[MACE-MPA-0 (machine-learned potential)] monoclinic MgCdZn2O4 (Cm): Voigt–Reuss–Hill shear modulus = 31.39 GPa, isotropic Young's modulus in the Voigt–Reuss–Hill (VRH) scheme = 85.79 GPa
[DFT (r2SCAN)] rhombohedral In3AlO6 (R3): calculated minimum direct band gap = 2.517 eV
[DFT-PBEsol] tetragonal LaLuAl2O6 (I-42m), -1% uniaxial strain along [110]: calculated minimum direct band gap = 3.736 eV
[vdW-DF-cx] VTiSi2 (Cmmm) (remark: doubtful): average Fermi velocity = 3.275 10⁵ m/s
[DFT (LDA)] face-centered cubic gold: elastic stiffness c44 = 63.95 GPa; vs measured: C44 = 41.5 GPa (fcc, single crystal, 298 K, adiabatic)
[DFT-PBE] hexagonal MoReSe4 (P-6m2): N(E) within ~0.2 eV of EF = 0.611 states/eV per atom
[hybrid DFT (HSE06)] orthorhombic InAlAsSb (Pmm2): calculated band gap = 0.69 eV
[DFT (LDA)] tetragonal CaCdHg6S8 (P-42m) (remark: without LO-TO splitting): ω_max(Γ) = 311 cm⁻¹
[DFT-PBE] cubic PtAsCu6 (Fm-3m) (remark: without LO-TO splitting): ω_max(Γ) = 225 cm⁻¹
[revPBE] orthorhombic FePI (Pmn21) (remark: doubtful: the gap is so narrow that the bands may be inverted): harmonic mean of the directional hole effective masses = 0.535 m₀
[SCAN] orthorhombic LaLuNi2O6 (Imm2), spins ferromagnetic: N(E) within ~0.2 eV of EF = 0.094 states/eV per atom, near-EF spin polarization = 100 %, maximum atom-resolved spin moment = 1.027 μ_B
[rSCAN] B2 PdAl, at 10 GPa (remark: without LO-TO splitting): ω_max(Γ) = 262 cm⁻¹
[MACE-MPA-0 (machine-learned potential)] monoclinic Y2TaNbO8 (C2), +3% uniaxial strain along [010], other dimensions held: strain energy = 6.650 meV/atom, uniaxial normal stress (compression negative) = 5.298 GPa
[DFT-PBEsol] orthorhombic Ni4NbZrSi4 (Cmmm): volume = 13.0 Å³ per atom
[vdW-DF-C09] tetragonal Fe5Co4Pd (P4/mmm): maximum atom-resolved spin moment = 2.920 μ_B
[MACE-MPA-0 (machine-learned potential)] orthorhombic HfMoCo2Si2 (Pmn21): Voigt–Reuss–Hill shear modulus = 99.10 GPa, isotropic Young's modulus in the Voigt–Reuss–Hill (VRH) scheme = 258.6 GPa, Hill-averaged Poisson ratio = 0.304, longitudinal sound velocity vl (polycrystalline) = 6.150 km/s, S-wave velocity of the polycrystalline material = 3.261 km/s, θD from elastic constants = 457.7 K
[DFT-PBEsol] trigonal CrCuSeTe (P3m1), +1.6% uniaxial strain along [0001], other dimensions held: nearest-neighbor distance averaged over all atoms = 2.640 Å, shortest Te–neighbor distance in the first coordination shell = 2.719 Å, largest Te–ligand distance in the first coordination shell = 2.725 Å
[MACE-MPA-0+D3(BJ) (machine-learned potential)] trigonal Mg2ZnSTe2 (P3m1): elastic stiffness c44 = 8.54 GPa, Hill-averaged Poisson ratio = 0.376, longitudinal sound velocity vl (polycrystalline) = 3.813 km/s, S-wave velocity of the polycrystalline material = 1.702 km/s, θD from elastic constants = 187.1 K
[GW (G0W0 from PBEsol)] hexagonal CsBa2PI2 (P-6m2), +3.38% shear strain between [0001] and [11-20]: calculated minimum direct band gap = 2.214 eV
[vdW-DF-C09] orthorhombic WMoO6 (Amm2), +3% biaxial strain in the (001) plane: volume = 12.5 Å³ per atom
[DFT (LDA)] orthorhombic TiHfSi2 (Pmmm): lowest optical-branch frequency at the BZ center (negative for an imaginary mode) = 69.14 cm⁻¹
[GW (G0W0 from PBE)] tetragonal KLiSe (P4/nmm), +0.8% uniaxial strain along [100]: calculated minimum direct band gap = 4.256 eV
[DFT-PBEsol] hexagonal Ni4Bi3Sb (P-6m2), -3% uniaxial strain along [1-100]: mean transverse normal strain = 1.098 %
[DFT (LDA)] tetragonal Ge2SiN4 (I-42d), -1.5% biaxial strain in the (100) plane: calculated band gap = 2.77 eV
[rev-vdW-DF2] W3MoSe8 (Pmm2), +1.6% uniaxial strain along [100]: harmonic mean of the directional hole effective masses = 0.897 m₀, strain energy = 2.635 meV/atom, uniaxial normal stress (compression negative) = 2.625 GPa
[rev-vdW-DF2] tetragonal PbSnO2 (P4mm), +1.5% uniaxial strain along [110]: electron effective mass = 0.29 m₀
[PET-OMAD-S (machine-learned potential)] tetragonal Pb2SnTiO6 (P4/mmm), at 4 GPa: volume = 12.5 Å³ per atom
[DFT-PBE] orthorhombic W3Mo2 (Fmmm), -2% biaxial strain in the (001) plane: N(E) within ~0.2 eV of EF = 0.535 states/eV per atom, mean in-plane stress (negative in compression) = -11.18 GPa
[SevenNet-0 (machine-learned potential)] tetragonal Al2SbAs (P-4m2): Voigt–Reuss–Hill shear modulus = 21.86 GPa, isotropic Young's modulus in the Voigt–Reuss–Hill (VRH) scheme = 58.04 GPa, elastic stiffness c11 = 86.64 GPa, elastic stiffness c12 = 32.58 GPa, elastic stiffness c13 = 46.28 GPa, elastic stiffness c33 = 81.77 GPa
[DFT-PBEsol] BaSrTi2O6 (I4mm), -2.4% biaxial strain in the (001) plane: strain energy = 14.92 meV/atom, mean in-plane stress (negative in compression) = -7.828 GPa
[DFT-PBE] InBr (Cmcm): calculated band gap = 1.02 eV; vs measured: band gap = 2.13 eV (an indirect exciton gap, at 2 K, by wavelength-modulated absorption, on a single crystal)
[Stillinger-Weber (force field)] monoclinic CdHgZn3Te5 (Cm), +2% uniaxial strain along [001]: volume = 30.6 Å³ per atom